First-principles data

compound & symmetry & system & method & V/N [Å3/atom] & measured \\
\hline
gamma-silicon nitride & Fd-3m & uniaxial [110] strain of -0.8% & PET-OMAD-S (machine-learned potential) & 8.3 & unstrained Si3N4 (P63/m): volume 10.39 Å³/atom (150 K, diffraction) \\
Fe2CoNiGe8 & Immm & - & GGA-PBEsol & 16.4 & - \\
Al5AgCo4 & P4/mmm & - & GGA-PBEsol & 12.2 & - \\
In2BaTe4 & I422 & - & PET-OMat-S (machine-learned potential) & 39.3 & - \\
Au3Mo4O12 & Im-3 & +1% (001) biaxial strain & GGA-PBEsol & 11.9 & - \\
NiCrF6 & R-3 & - & r2SCAN+rVV10 & 11.0 & - \\
Co5Mn4 & I4/mmm & uniaxial [100] strain of +3.6% & r2SCAN meta-GGA & 12.3 & - \\
ordered SrNiSn0.5Si1.5 & Cm & uniaxial [100] strain of -0.75% & GGA-PBEsol & 19.1 & - \\